Calculated properties

formula; symmetry; case; experiment; method; remark; refraction index; double refraction
perovskite YFeO3; -; -; "size of the birefringence = 0.034 (single crystal, n_a - n_b, light along c, wavelengths 1100-1800 nm; later compensator data somewhat smaller, polarization rotation spectrum)"; HSEsol; of the electrons alone, at long wavelengths; 2.24; 0.0510
chalcopyrite ZnSnP2; I-42d; on the r2SCAN structure; -; r²SCAN with independent particles and r²SCAN's gap; at long wavelengths; 3.29; 0.0239
NdAlO3; R-3c, no. 167; -; -; DFT-PBEsol; of the electrons alone, at long wavelengths; 2.15; 0.0313
NaBrO3; P213; -; refractive index = 1.617 (single crystal, at 589 nm, 298 K); r²SCANh; of the electrons alone, at long wavelengths; 1.61; 0.000
α-NbO2; -; -; -; r²SCAN+D3; of the electrons alone, at long wavelengths; 3.14; 0.0443
antifluorite Mg2Si; -; structure relaxed with r2SCAN+D4; refractive index = 3.65; DFT-r2SCAN; of the electrons alone, at long wavelengths; 3.56; 0.000
Li2B4O7; I41cd; -; refractive index = 1.6088 (at 633 nm, in the basal plane), size of the birefringence = 0.055 (at 1014 nm); r²SCAN+D3; of the electrons alone, at long wavelengths; 1.60; 0.0541
rynersonite (CaTa2O6); -; -; -; r²SCAN0; of the electrons alone, at long wavelengths; 2.02; 0.139
YAlO3; Pnma, no. 62; -; refractive index = 1.97 (mean index), size of the birefringence = 0.017 (single crystal, at 589 nm); DFT-r2SCAN; of the electrons alone, at long wavelengths; 1.96; 0.0317
AgI; F-43m, no. 216; -; "refractive index = 2.2 (miersite, at 589 nm); AgI (iodyrite, P63mc): size of the birefringence = 0.01 (single crystal, at 589 nm)"; DFT-PBEsol; of the electrons alone, at long wavelengths; 2.36; 0.000
green phase BaGd2CuO5; -; after r2SCAN+U structural relaxation; -; DFT-HSE06; on the structure from r²SCAN+U, of the electrons alone, at long wavelengths; 2.08; 0.0621
greenockite (CdS); -; -; refractive index = 2.506 (wurtzite, at 589 nm, 293 K), size of the birefringence = 0.03 (single crystal); PBE+D3; of the electrons alone, at long wavelengths; 2.45; 0.0174